First-principles data

O4SiSn in Cmmm, #65 by SevenNet-0 (machine-learned potential) -> average volume per atom 10.2 Å3/atom
W3MoS4Se4 in Pm, +0.75% uniaxial strain along [010] by PBE+D3(BJ) -> average volume per atom 18.7 Å3/atom
BaO20Sr in P422, #89 by PBE+D3(BJ) -> average volume per atom 13.6 Å3/atom
HfSSe, sheet, uniaxial Δa/a_0 = +3.2% at fixed transverse dimensions, with a the shortest lattice vector by PBE -> directionally averaged hole effective mass (harmonic mean) 0.201 m_0, energy relative to the unstrained structure 9.188 meV atom⁻¹, uniaxial stress (tension positive) 2.254 N/m
Mo4S6SeTe in Pm, at 4 GPa by GFN1-xTB (tight binding) (remark: doubtful) -> electron effective mass m* 1.04 m_0
Ga3In2Sc3 in P-6m2, #187 by LDA -> a-axis length 6.309 angstrom, c-axis length 4.580 angstrom, crystallographic density D_x 6.035 g/cm³, average distance from each atom to its closest neighbor 2.869 angstrom
AgAl in Pm, #6, biaxial ε_∥ = -1.5%, (001) plane by LDA -> electronic density of states near the Fermi level (within about 0.2 eV) 0.277 states/eV per atom
TiPt2S2Se4, sheet, -1% uniaxial strain along a shortest lattice vector by SCAN -> directionally averaged hole effective mass (harmonic mean) 0.326 m_0
MoSe9W2 in Cmmm, #65 by PET-OMAD-S (machine-learned potential) -> average volume per atom 31.4 Å3/atom
SrZn2Sb2 in P-3m1, at 4 GPa by PBEsol -> ΔV/V -6.944 %
LiGeTaO5 in C2/c by PBE (remark: doubtful) -> directionally averaged hole effective mass (harmonic mean) 3.572 m_0
CoFeO2 in P4/mmm, #123, biaxial ε_∥ = +1.5%, (001) plane by PET-OMat-S (machine-learned potential) (remark: not the ground state) -> average volume per atom 10.4 Å3/atom
monoclinic hafnia by PBE -> average volume per atom 11.8 Å3/atom [observed: volume = 11.53 Å³/atom (diffraction)]
As2OSr4 in I4/mmm, #139, uniaxial [110] strain of +3%, laterally clamped by PBEsol -> energy relative to the unstrained structure 6.701 meV atom⁻¹, uniaxial stress (tension positive) 2.627 GPa
rock-salt silver(I) chloride by r2SCAN+D3(BJ) (remark: doubtful: it includes the strain energy of another functional's geometry) -> enthalpy of formation -0.64 eV per atom [observed: formation enthalpy = -30 kcal/mol]
Cd2SeTe in Pmn21 by Stillinger-Weber (force field) -> average volume per atom 30.7 Å3/atom
B6N5P in Cm, #8, biaxial ε_∥ = -1.2%, (001) plane by PBE -> electron effective mass m* 0.45 m_0
strontium cerate in P3m1, #156, biaxial ε_∥ = -1%, (0001) plane by r2SCAN -> average volume per atom 15.2 Å3/atom
Co3PdSi8 in Cmmm, #65, same cell size and shape as Co3NiSi8 by PBE -> electronic density of states near the Fermi level (within about 0.4 eV) 0.253 states/eV per atom
ErPt5 in P6/mmm, -0.8% uniaxial strain along [11-20] by PBEsol -> average volume per atom 17.7 Å3/atom
Co3Cu in Cmmm, #65 by PBE -> crystallographic density D_x 8.954 g/cm³, average distance from each atom to its closest neighbor 2.495 angstrom, a-axis length 5.010 angstrom, lattice constant b 7.130 angstrom, c-axis length 2.495 angstrom, average Cu-site bond length (12 nearest neighbors) 2.507 angstrom
AlO6Rb6Sc in Cm, #8 by SevenNet-l3i5 (machine-learned potential) -> shear modulus (VRH average) 10.11 GPa, VRH Young's modulus 27.42 GPa
w-boron nitride in P6_3mc, #186 by GW (G0W0@PBE) -> calculated E_g 6.72 eV [observed: BN (hexagonal (α-BN), P63/mmc): band gap = 6.0 eV (approximate)]
half-Heusler BiCoZr, uniaxial [001] strain of -1.5%, laterally clamped by PBE -> energy relative to the unstrained structure 3.499 meV atom⁻¹, uniaxial stress (tension positive) -3.756 GPa
Ge2Si5Sn3 in R3m, #160, (0001) in-plane biaxial strain of -4.5%, no out-of-plane cell relaxation by GFN1-xTB (tight binding) -> energy relative to the unstrained structure 49.40 meV atom⁻¹, mean in-plane normal stress in the tension-positive convention -7.243 GPa
rutile magnesium fluoride by HSE06@PBE -> calculated E_g 9.11 eV [observed: band gap = 12.2 eV]
PbCr2SiO6 in P4mm by r2SCAN -> net magnetic moment μ 0.40 Bohr magnetons per atom
CdClHO in P6_3mc, #186 by GW (G0W0@PBE) -> calculated E_g 4.25 eV
Al3N8V3 in P-6, #174, ε_[1-100] = +1.6%, uniaxial by PBEsol -> average volume per atom 12.4 Å3/atom
Sr3Fe2O5Br2 in I4/mmm by PBE+D3(BJ) -> electronic density of states near the Fermi level (within about 0.4 eV) 0.338 states/eV per atom, spin polarization around the Fermi energy -25.40 %, maximum spin magnetic moment on a single atom 3.266 μ_B [observed: ordered moment = 4.07 μB (for Fe, at 2 K, by neutron diffraction, on a powder)]
In2PSb in P4/mmm by PBEsol -> electronic density of states near the Fermi level (within about 0.2 eV) 0.574 states/eV per atom, avg. Fermi velocity v_F 7.509 10⁵ m/s
cubic cobalt hexafluorozirconate in Fm-3m, #225 by r2SCAN (remark: not the ground state) -> electronic density of states near the Fermi level (within about 0.2 eV) 0.911 states/eV per atom, spin polarization around the Fermi energy -100 %, maximum spin magnetic moment on a single atom 2.778 μ_B